Calculated properties

formula & symmetry & case & theory & calculated smallest direct gap [eV] & experiment \\
\hline
monoclinic zirconium titanate (ZrTiO₄) & #13 & -1% biaxial strain in the (010) plane & mBJ & 4.303 & unstrained ZrTiO4 (alloy, Pbcn): band gap 3.65 eV (diffuse reflectance at room temperature) \\